DFT results

double perovskite Sr2MnTeO6 (P2_1/c, no. 14), neutral missing oxygen atom by r2SCAN+U → vacancy-induced change in total magnetic moment 0.00 μ_B
Cs3RbH4 (Im-3m) by a fit to the RPA's screening (on r2SCAN's bands) → range-separation parameter of the model dielectric function 1.16 Å⁻¹
RbLiSe (P4/nmm, no. 129) by r2SCAN+rVV10 → computed VBM–CBM gap 2.97 eV
Zr2Al5Sn (P4/mmm) by r2SCAN meta-GGA → atomic volume 18.3 Å3/atom
hBN:C,O,Be [C_B at (1,0), (1,1) + C_N at (0,0), (1,-1) + O_N at (-1,-1) + Be_B at (-1,-1), strain ε = (−1%, −1%)] by r2SCAN Berry phase and orbital centroids → dipole moment difference between excited and ground states 7.19 D
ZrO2: monoclinic ZrO2 with 1 Cl, 1 Nb and 1 O added, and 1 Zr removed, structure 04587a by our DFT code (PBEsol) → energy relative to the initial configuration 1.09 eV
Na3Zn2SbO6 (C2/m, no. 12) by r2SCAN meta-GGA → atomic volume 11.1 Å3/atom
HgCd2F6 (P-3m1) by r2SCAN+rVV10 → electron density-of-states effective mass 0.42 mₑ, lightest principal electron mass 0.41 mₑ, maximum directional electron effective mass 0.48 mₑ, energy separation to the next conduction band at the CBM 2.88 eV, hole density-of-states effective mass 8.07 mₑ, smallest principal effective mass of holes 2.85 mₑ
Ba2PdAu (P21/m), (101) surface by r2SCAN meta-GGA → E_surf 0.47 J/m²
Li2TiF6 (I4/mmm) by HSE06 hybrid DFT → computed VBM–CBM gap 1.16 eV
1T-silicon ditelluride (P-3m1, no. 164) by r2SCAN+D4 → magnetic moment 0.00 μ_B/atom
SrSiN2 (P21/c) by r2SCAN meta-GGA → computed smallest direct gap 3.54 eV; vs measured: optical gap 4.2 eV (roughly, at an unstated temperature)
F–Sn pair in HfO2 with F on a 3-fold site for Δμ(O) = −2 eV by our DFT code (r2SCAN, Freysoldt) → trap depth E_t for the first electron 0.865 eV, optical ionization energy of the first trapped electron 2.11 eV, correlation energy U of the defect center -0.277 eV, binding energy E_b 0.0293 eV
BaPdAs (P213) by r2SCAN meta-GGA → ρ 6.77 g/cm^3, decomposition energy (negative if stable) 5 meV atom⁻¹, cohesive energy (E_coh) 4.06 eV/atom, density of states at the Fermi level 0.28 per eV per atom
LiRuGa2 (Fm-3m) by r2SCAN+rVV10 → magnetic moment 0.00 μ_B/atom
thallous fluoride (TlF) (P4/nmm, no. 129), (001) slab by r2SCAN+rVV10 → ionisation energy 5.89 eV
Ca4Bi2Te (Pbam, no. 55) by r2SCAN+rVV10 → ρ 4.81 g/cm^3, decomposition energy (negative if stable) 110 meV atom⁻¹, cohesive energy (E_coh) 3.56 eV/atom
NV (charge state −1, cap = 2 × Ge, back = C) in zinc-blende SiC with strain components (−2%, −2%, +0.5%) by ΔSCF r2SCAN → 0–0 transition energy 1.077 eV
H in Mo with 1000 ppm Rh at 100 °C by PBE with harmonic solubility and trapping → log₁₀[K_S,app/(mol m⁻³ Pa^−½)] -7.34
RaNiSi (P4/nmm, no. 129) by r2SCAN meta-GGA → magnetic moment 0.00 μ_B/atom
Fe2PdS6 (P2_1/c, no. 14) by r2SCAN+rVV10 (remark: the magnetic order is undecided) → largest local moment 0.11 μ_B, magnetic polarization J 0.02 T, abs(P(E_F)) 43 %, energetic preference for ferromagnetism over the lowest-lying alternative ordering 2 meV per magnetic atom
InP with 1×10¹⁴ cm⁻³ Cd at +0.52% strain by effective-mass theory with HSE06 parameters and dopant level → binding energy E_b 40.4 meV, rms radius r_rms 2.52 nm
crystal of ZnSe grown at anion share 1 and a temperature of 600 °C, with lithium doping of 10^19 per cm³ by VASP (PBEsol) → common logarithm of the number of holes per cubic centimeter 18.66, supersaturation (μ − μ_sat) -0.210 eV
ThPt2 (I4/mmm, no. 139), (112) slab by r2SCAN meta-GGA → WF 3.81 eV
Pa3U (Pm-3m, no. 221), (111) slab by DFT (PBE) → WF 3.40 eV
LaNiBC (P4/nmm, no. 129) by r2SCAN meta-GGA → ΔE_f -0.40 eV/atom
Au on Pd(100) (strain −2%, substrate temperature 380 K, deposition rate 0.2 ML/s) by PBE barriers and bonds in kinetic Monte Carlo → decimal logarithm of the island density per square centimetre 12.14, proportion of seed left uncovered after 1 monolayers 1.46 %
H2N-Si-S-Si(O)-OCH3 dimer structure at a strain of −1% by Quantum ESPRESSO (PBE, equivalent core) → O 1s core-level shift 0.47 eV, 2p core-level shift (CLS) of the left silicon atom 1.16 eV, Si 2p binding energy shift of the right atom 2.03 eV
K2PdO2 (Immm, no. 71) by r2SCAN+rVV10 → computed VBM–CBM gap 1.83 eV
YAsO3 (P-1, no. 2) by r2SCAN+rVV10 → ΔE_f -2.67 eV/atom
LiFeP (P4/nmm, no. 129) by r2SCAN meta-GGA → ρ 3.71 g/cm^3, decomposition energy (negative if stable) -35 meV atom⁻¹, cohesive energy (E_coh) 3.81 eV/atom, density of states at the Fermi level 0.11 per eV per atom
Y2CAt2 (R-3m) by HSE06 hybrid DFT → computed VBM–CBM gap 0.77 eV